With PBE, we obtain for KAgBrI (R3m) a cell volume per atom of 34 Å³ per atom.

With PBE+U, we obtain for GdNi9Sn4 (I4/mcm) a formation energy from the elements of -0.2 eV/atom.

Calculations on MnAuNiIn (F-43m) with revTPSS yield a theoretical bandgap energy of 0.0 eV.

With PBEsol, we obtain for BaPbTi2O6 (P4/mmm) a formation energy from the elements of -2.8 eV/atom.

In the lab, unstrained SiC (F-43m) shows a volume of 10.35 Å³/atom (diffraction). With PET-OMat-S (machine-learned potential), we obtain for 3C-SiC (F-43m) (+0.5% biaxial strain in the (111) plane) a cell volume per atom of 11 Å³ per atom.

With PBE, we obtain for a freestanding sheet of GeS an avg. NN distance rNN of 2.424 Å, a thickness between the outermost atoms of 2.564 Å, a cell length a of 3.654 Å, a cell parameter along the b axis of 4.469 Å and an average distance from the S site to its 3 nearest neighbors of 2.453 Å.

Calculations on a freestanding sheet of WSe2 with PBE0@PBE yield an EA of 2.8 eV.

Calculations on CsAgO (I4/mmm) (biaxial ε∥ = -1%, (001) plane) with HSE06 yield a theoretical bandgap energy of 2.8 eV.

With PBEsol, we obtain for CuInF4 (R-3m) a formation energy from the elements of -1.9 eV/atom.

Calculations on AlInMnNi (P4/mmm) (biaxial ε∥ = +3%, (001) plane) with r2SCAN yield a theoretical bandgap energy of 0.0 eV.

With LDA, we obtain for HfNbN2 (P4/mmm) a DOS near EF (about ±0.2 eV) of 0.420 states/eV per atom, a G_Hill of 163.4 GPa, a modulus of elasticity (Hill average) of 420.4 GPa, a stiffness matrix element C11 of 526.0 GPa, a stiffness matrix element C12 of 333.7 GPa and a stiffness matrix element C13 of 132.1 GPa.

With PBE+D3(BJ), we obtain for VWS4 (P-6m2) a cell volume per atom of 17 Å³ per atom.

With PBE, we obtain for MoVSe4 (P-6m2) a maximum local spin moment of 1.198 μ_B.

Calculations on Bi5Sb3Te12 (Pm) with r2SCAN yield a cell volume per atom of 36 Å³ per atom.

Calculations on InAuP2 (R3m) with PBEsol yield a DOS near EF (about ±0.2 eV) of 0.541 states/eV per atom and a mean Fermi velocity ⟨vF⟩ of 6.219 10⁵ m/s.

With PBE+U, we obtain for Fe2Zn2OF6 (Fd-3m) a cell volume per atom of 12 Å³ per atom.

With SevenNet-l3i5 (machine-learned potential), we obtain for NiCuAl2 (Cmmm) a cell volume per atom of 15 Å³ per atom.

With PBEsol, we obtain for SiO2 (P1) (biaxial ε∥ = -0.5%, (001) plane) (remark: doubtful) a hole eff. mass (directional harmonic avg.) of 4.776 m_e.

When unstrained CuInS2 (chalcopyrite, I-42d) is measured, the density is 4.75 g/cm³. When unstrained CuInS2 (I-42d) is measured, a = 5.523, c = 11.133 Å (diffraction). Calculations on chalcopyrite CuInS2 (I-42d) (-2% biaxial strain in the (001) plane) with PBE yield a cell length a of 5.468 Å, a c-axis lattice parameter of 11.53 Å, a crystallographic density Dx of 4.673 g/cm3, an avg. NN distance rNN of 2.369 Å, a shortest Cu–neighbor distance in the first coordination shell of 2.324 Å and a longest Cu bond length in the first coordination shell of 2.324 Å.

With r2SCAN, we obtain for Ta2Nb2V3N7 (C2/m) (biaxial ε∥ = +2.4%, (001) plane) a cell length a of 13.53 Å, a cell parameter along the b axis of 3.111 Å, a c-axis lattice parameter of 7.403 Å, a crystallographic density Dx of 9.263 g/cm3, an avg. NN distance rNN of 2.081 Å and a shortest N–neighbor distance in the first coordination shell of 1.993 Å.

In experiments on HfRu (Pm-3m), a = 3.225 Å (diffraction). Calculations on B2 HfRu (Pm-3m) with PBE yield a crystallographic density Dx of 13.63 g/cm3, an avg. NN distance rNN of 2.807 Å, a cell length a of 3.241 Å and an average distance from the Hf site to its 8 nearest neighbors of 2.807 Å.

With WC, we obtain for ordered Cd0.5Zn0.5Se0.5Te0.5 (I-4m2) (remark: doubtful: it includes the strain energy of another functional's geometry) a formation energy from the elements of -0.4 eV/atom.

Calculations on a freestanding sheet of ScTeCl with r2SCAN yield an EA of 4.9 eV.

Measurements on BaBrI (Pnma) at ambient pressure find a band gap of 5.58 eV (measured exciton peak). Calculations on BaBrI (F-43m) (at 4 gigapascals) with HSE06 yield a theoretical lowest direct bandgap of 5.012 eV.